AlB2-type CrB$_2$ was studied in LDA, where its elastic constant C33 equals 400 GPa, its elastic constant C44 equals 195 GPa and its elastic constant C66 equals 186 GPa. Experimentally, it has a C33 of 343.3 GPa (single crystal, 300 K, rectangular parallelepiped resonance), a C44 of 143.1 GPa (single crystal, 300 K, rectangular parallelepiped resonance) and a C66 of 233.2 GPa (single crystal, 300 K, rectangular parallelepiped resonance).